Calculated properties

orthorhombic NbAu5 (space group Cmmm); WC (remark: doubtful: the average over energy may be far from the value at the Fermi level itself, and can even change the other way); N(E) within ~0.2 eV of EF: 0.864 states/eV per atom
monoclinic La2Ag3In (space group Cm); HSE06; N(E) within ~0.2 eV of EF: 0.587 states/eV per atom
orthorhombic Nb5Sn (space group Cmmm); r2SCAN; N(E) within ~0.2 eV of EF: 0.811 states/eV per atom
vacancy-ordered double perovskite rubidium hexachlorostannate(IV) (space group Fm-3m), +2% [001] uniaxial strain, lateral dimensions fixed; LDA; calculated electronic band gap: 2.25 eV [lab value: unstrained Rb2SnCl6 (Fm-3m): optical gap 4.42 eV (powder, diffuse reflectance)]
In2CuAg (space group Pm); HSE06; volume: 19.8 Å³ per atom
tetragonal SrNi2B2N (space group I4/mmm), using the SrRh2B2N cell parameters; PBEsol; N(E) within ~0.2 eV of EF: 0.543 states/eV per atom; orientationally averaged unscreened plasma frequency: 4.325 eV; ħω_p,ab: 4.580 eV; Drude ħω_p (c-axis component): 3.761 eV; direction-averaged ρλ: 11.17 10⁻¹⁶ Ω m²; resistivity–mean free path product in the basal plane: 9.757 10⁻¹⁶ Ω m²
IrAlCu2 (space group P4mm); vdW-DF3-opt1; volume: 12.6 Å³ per atom
cubic TaNbW2 (space group Fm-3m); PET-OMAD-S (machine-learned potential); vL (polycrystal): 4.347 km/s; vt (polycrystal): 1.929 km/s; elastic-constant Debye temperature TD: 254.4 K
orthorhombic MgSn5 (space group Cmmm); PET-OMat-S (machine-learned potential) (remark: without LO-TO splitting); highest Γ-point phonon frequency: 145 cm⁻¹
rhombohedral SnGe6C (space group R3m); HSE06; N(E) within ~0.2 eV of EF: 0.027 states/eV per atom
rhombohedral Li4SSe (space group R-3m); BLYP+D3 (remark: doubtful: it includes the strain energy of another functional's geometry); ΔHf: -1.60 eV/atom
monoclinic Sc2Si2Se7 (space group C2/m); r2SCAN+rVV10; calculated electronic band gap: 0.69 eV
tetragonal PdCu2Ga (space group P4/mmm); r2SCAN (remark: doubtful: differences from other cells or methods may come from unequal k-meshes, smearings or other settings; without LO-TO splitting); highest Γ-point phonon frequency: 230 cm⁻¹
orthorhombic Ti3Si (space group Cmcm); optB88-vdW; volume: 15.5 Å³ per atom
MgBeGe2P4 (space group I-4); PET-OMAD-S (machine-learned potential); lowest optical-branch frequency at the BZ center (negative for an imaginary mode): 110.0 cm⁻¹
cubic Ba2ZrSnO6 (space group Fm-3m), at 4 GPa; HSE06; calculated direct gap Eg,dir: 6.290 eV [lab value: BaZr0.5Sn0.5O3 (alloy, Pm-3m) at ambient pressure: band gap 4.2 eV (UV-vis diffuse reflectance at room temperature)]
K2NiF4-type Rb2MgF4, [100] axis strained uniaxially by +1%; PBEsol; lowest optical-branch frequency at the BZ center (negative for an imaginary mode): 79.06 cm⁻¹
In2S3 (space group C2/m); r2SCAN (remark: without LO-TO splitting); highest Γ-point phonon frequency: 311 cm⁻¹ [lab value: In2S3 (tetragonal defect spinel, I41/amd): highest zone-centre phonon 367 cm⁻¹ (Raman scattering)]
trigonal Ca3Se2Te (space group P-3m1); LDA; lowest optical-branch frequency at the BZ center (negative for an imaginary mode): 86.75 cm⁻¹
tetragonal Fe2AlSi (space group P4/mmm); r2SCAN; N(E) within ~0.4 eV of EF: 0.808 states/eV per atom
monoclinic PbSnSSe (space group P21/m); r2SCAN; ΔHf: -0.54 eV/atom
Ga2SSe2 (space group Imm2), +2% biaxial strain in the (001) plane; r2SCAN; longest S bond length in the first coordination shell: 2.220 Å; strain perpendicular to the (001) plane: -1.751 %
arsenopyrite-type iridium dinitride, (010) biaxial strain, ε = +2.4%; HSE06; calculated electronic band gap: 0.95 eV
rhombohedral YAuSe2 (space group R-3m); r2SCAN; ΔHf: -1.33 eV/atom